Calculations on Au4Pb2AsP2Sb in Cm with PBEsol yield a calculated energy band gap of 0.00 eV.
With rVV10, we obtain for In2GaScAl2N6 in Cm a calculated energy band gap of 1.59 eV.
Calculations on ordered Si0.875Ge0.125 in P-43m with HSEsol yield a calculated energy band gap of 0.89 eV.
Calculations on an isolated sheet of SnSSe in P21/m (2 layers) with HSE06@PBE yield a calculated energy band gap of 1.55 eV. Measurements on SnSSe (alloy, P-3m1) find a band gap of 1.59 eV (nanostructure, diffuse reflectance).
Calculations on double perovskite caesium silver indium bromide in Fm-3m with PBE (remark: doubtful: so small a gap may close between the k-points) yield a calculated energy band gap of 0.06 eV. In the lab, it shows an optical gap of 2.36 eV (powder, diffuse reflectance).
Calculations on InAlPAs in Pmn21 with PBEsol yield a calculated energy band gap of 1.13 eV.
With PBE, we obtain for CoMg2Zn2O5 in Imm2 a calculated energy band gap of 0.00 eV.
With HSE06, we obtain for K2H4PN in Pm a calculated energy band gap of 3.20 eV.
With PBE0@PBE, we obtain for an isolated sheet of ordered Hf0.5Zr0.5S3 in Pm (1 layer) a calculated energy band gap of 2.75 eV.
With r2SCAN, we obtain for La2CeIr9 in R3m a calculated energy band gap of 0.00 eV.
Calculations on rock-salt strontium monoxide with PBE+D3(BJ) yield a calculated energy band gap of 3.37 eV. As measured, it has a band gap of 6.0 eV.
Calculations on a titanium(IV) oxide(010) slab in Pnma (3.8 Å film) with HSE06 yield a calculated energy band gap of 5.21 eV. As measured, bulk TiO2 (anatase, I41/amd) has a band gap of 3.2 eV (bulk).
Calculations on KLaSn2O6 in P4/mmm with PBE yield a calculated energy band gap of 1.17 eV.
With B3LYP, we obtain for ordered Hf0.5Zr0.5Ge0.5Si0.5O4 in I-4 a calculated energy band gap of 6.44 eV.
Calculations on the (11-20) surface of CdZnSe2 in R3m (12.6 Å film) with HSE06@PBE yield a calculated energy band gap of 2.10 eV. Experiment gives bulk CdZnSe2 (alloy, F-43m) a band gap of 2.1 eV (experimental value quoted from Adachi's 2009 compilation).
With PBE0@PBE, we obtain for Cd2HgSTe2 in Imm2 a calculated energy band gap of 1.46 eV.